Simulation summary

* ZrTiFeAl3 [R3m]: PET-OMat-S (machine-learned potential) elastic constant C44 76.18 GPa, Poisson's ratio (Hill average) 0.255, longitudinal speed of sound in a polycrystal 6.679 km/s, transverse speed of sound in a polycrystal 3.830 km/s, elastic Debye temperature 502.5 K
* Mg2Hg2ZnS5 [R3m], on the lattice of Cd2Hg2ZnS5: PBEsol calculated band gap 0.5 eV
* Hf₂MnNi [Immm]: PBEsol calculated band gap 0.0 eV
* Mo₂P₄TaTi [Pmm2]: PET-OMAD-S (machine-learned potential) volume 15 Å³/atom
* ZrAuCuIn [F-43m]: PET-MAD-S 1.6 (machine-learned potential) lowest optical phonon at the zone centre (negative if imaginary) 105.1 cm⁻¹
* As₄Ba₃Mg₂ [C2/m], under 6 GPa: SOGGA lowest optical phonon at the zone centre (negative if imaginary) 70.62 cm⁻¹
* Ce₂N₂Se [P-3m1], biaxially strained by -3% in the (0001) plane, cell otherwise fixed: PET-OMat-S (machine-learned potential) (remark: without LO-TO splitting) highest zone-center phonon 444 cm-1
* In2AlN3 [P3m1]: r²SCAN lattice constant a 3.381 Å, lattice constant c 8.388 Å, density 5.973 g/cm³, mean distance to the nearest neighbour 2.017 Å, shortest distance from Al to its first shell of neighbours 1.857 Å, longest distance from Al to its first shell of neighbours 2.025 Å
* HgMgSe₃Zn [P3m1], (11-20) in-plane biaxial strain of -3%: PBEsol volume 25 Å³/atom
* Sr2CAs2ClBr [Cm], -1% uniaxial strain along [010]: WC volume 28 Å³/atom
* CdO₃Sr₂ [P-3m1]: r²SCAN shear modulus (Hill average) 47.21 GPa, Young's modulus (Hill average) 123.6 GPa, elastic constant C11 172.7 GPa, elastic constant C12 84.29 GPa, elastic constant C13 70.80 GPa
* Au₂GaSnSr [Imm2]: PBEsol density of states within about 0.2 eV of the Fermi level 0.450 states/eV per atom
* AgHfSc₂ [P4/mmm]: HSE06 volume 22 Å³/atom
* MgO₂Sn [I4mm]: HSE06+D3 lowest optical phonon at the zone centre (negative if imaginary) 221.2 cm⁻¹
* CsIO3 [R3m]: HSE06 (remark: doubtful: two programs disagree under PBEsol) calculated smallest direct gap 4.561 eV [expt.: band gap 4.2 eV (powder)]
* Ca₂F₂S [P-3m1], strained +1.5% in shear between [0001] and [1-100]: HSE06 calculated band gap 4.8 eV
* CdMg₃S₂Te₂ [Pm], (001) in-plane biaxial strain of -0.75%: PBEsol volume 28 Å³/atom
* C₄Cr₂HfSi [P3m1]: MACE-MPA-0 (machine-learned potential) shear modulus (Hill average) 45.74 GPa, Young's modulus (Hill average) 125.4 GPa, elastic constant C11 245.7 GPa, elastic constant C12 170.2 GPa, elastic constant C13 121.7 GPa, elastic constant C33 181.8 GPa
* In₅Sn [C2/m]: HSE06 volume 27 Å³/atom
* Cu₈NiPt [P4/m]: PBEsol (remark: without LO-TO splitting) highest zone-center phonon 255 cm-1
* CuMoV₂ [P4/nmm]: HSE06 calculated band gap 0.0 eV
* L11 PtCu [R-3m], at 9 GPa: LDA (VWN) density of states within about 0.2 eV of the Fermi level 0.415 states/eV per atom, mean Fermi velocity 7.520 10⁵ m/s
* AsAu₂Cs₃KP [Pm]: r²SCAN (remark: doubtful) static dielectric constant 13
* Ti4CuInN2 [P-6m2]: optPBE-vdW formation energy -1.0 eV/atom
* Zr2Zn [I4/mmm]: PBEsol density 6.966 g/cm³, mean distance to the nearest neighbour 2.885 Å, lattice constant a 3.255 Å, lattice constant c 11.15 Å, mean distance from the Zr site to its 12 nearest neighbours 3.084 Å [expt.: a = 3.3, c = 11.26 Å (MoSi2 type)]
* FeMn₂Si [F-43m]: r²SCAN+rVV10 (remark: not the ground state) density of states within about 0.2 eV of the Fermi level 0.507 states/eV per atom, mean Fermi velocity 3.846 10⁵ m/s, spin polarisation near the Fermi level 23.40 %, largest spin moment on one atom 3.299 μB
* BiIn₂N₆Sc₃ [P3m1]: evGW0@PBEsol calculated band gap 1.6 eV
* As₂GeK₂ [Ibam]: HSE06 calculated band gap 1.6 eV
* TaIrCoNi [I-4m2]: optB86b-vdW volume 13 Å³/atom
* PdNb2S4Se2 [C2/m], +0.5% uniaxial strain along [010]: HSE06+D3(BJ) density of states within about 0.2 eV of the Fermi level 0.138 states/eV per atom, energy relative to the unstrained cell 0.241 meV/atom, uniaxial stress, positive in tension 0.764 GPa
* wurtzite cadmium sulphide [P6₃mc], -1% strain applied along the [0001] axis: r²SCAN lowest optical phonon at the zone centre (negative if imaginary) 42.05 cm⁻¹, mean lattice thermal conductivity at 300 K 14.47 W/(m K), lattice thermal conductivity across the c axis at 300 K 14.41 W/(m K), lattice thermal conductivity along the c axis at 300 K 14.61 W/(m K), mean lattice thermal conductivity at 300 K with a single isotope of each element 15.23 W/(m K) [expt.: unstrained CdS (P63mc): thermal conductivity 20 W/(m K) (283 K, handbook value); unstrained CdS (greenockite, P63mc): thermal conductivity 14 W/(m K) (in the basal plane), thermal conductivity 16 W/(m K) (along c)]
* Au₂CuMg₃ [Cmmm]: HSE06 density of states within about 0.2 eV of the Fermi level 0.257 states/eV per atom